1. Al2Ga3InN6 [Cm], Mn_Al defect (site 1 of 2), 16.7% Mn: r2SCAN+rVV10 theoretical max. energy gap near E_F 0.670 eV, theoretical HOMO-LUMO energy gap ΔE_HL 0.486 eV
2. Mg6N2PSb [P4/mmm], O substituting for N, 25% O: DFT (PBEsol) theoretical max. energy gap near E_F 1.006 eV, theoretical HOMO-LUMO energy gap ΔE_HL 0.000 eV
3. boron phosphide [P3m1], O_P defect (site 1 of 2), 1 in 18: vdW-DF2 theoretical max. energy gap near E_F 0.692 eV, theoretical HOMO-LUMO energy gap ΔE_HL 0.000 eV; vs lab value: undoped BP (F-43m): band gap 2.0 eV (300 K)
4. GeSi2 [P3m1], B_Si defect (next to 4 Si), 1 in 36: DFT (PBEsol) theoretical max. energy gap near E_F 0.439 eV, theoretical HOMO-LUMO energy gap ΔE_HL 0.000 eV
5. Mo4S3Te5 [Pm], Br substituting for S (site 3 of 3), 1 in 6: rev-vdW-DF2 theoretical max. energy gap near E_F 0.564 eV, theoretical HOMO-LUMO energy gap ΔE_HL 0.000 eV
6. ZnAl2Se4 [I-4], neutral Al vacancy (site 1 of 2), 35-atom cell: DFT (r2SCAN) theoretical max. energy gap near E_F 0.893 eV, theoretical HOMO-LUMO energy gap ΔE_HL 0.768 eV; vs lab value: undoped ZnAl2Se4 (I-4): band gap 3.52 eV (13 K, optical energy gap)
7. BrHf2IN2, Se_Br defect in a sheet, 1 in 4: DFT (PBE) (remark: doubtful: the moment doesn't fit the electron count, so bands are partly filled on this k-mesh) theoretical max. energy gap near E_F 1.162 eV, theoretical HOMO-LUMO energy gap ΔE_HL 0.000 eV
8. MgO4Sn2 [Imma], Sn_Mg (q = 0) defect, 28-atom cell: HSE06@PBE theoretical max. energy gap near E_F 1.645 eV, theoretical HOMO-LUMO energy gap ΔE_HL 1.645 eV
9. GeO6Si2 [C2], Vac_O (q = 0) defect (site 1 of 3), 36-atom cell: HSE06@PBE theoretical max. energy gap near E_F 6.299 eV, theoretical HOMO-LUMO energy gap ΔE_HL 6.299 eV
10. cubic antiperovskite BiCa3N, Sn_Bi defect, 25% Sn: DFT (PBE) theoretical max. energy gap near E_F 0.214 eV, theoretical HOMO-LUMO energy gap ΔE_HL 0.000 eV
11. alpha-TeO2 [P41212], neutral Te vacancy, 24-atom cell: DFT (PBE) theoretical max. energy gap near E_F 1.532 eV, theoretical HOMO-LUMO energy gap ΔE_HL 1.532 eV; vs lab value: undoped TeO2 (α, P41212): optical gap 3.75 eV
12. ordered W0.25Mo0.75Se2 [Pmm2], Nb_Mo defect (site 1 of 3), 1 in 6: WC theoretical max. energy gap near E_F 0.709 eV, theoretical HOMO-LUMO energy gap ΔE_HL 0.000 eV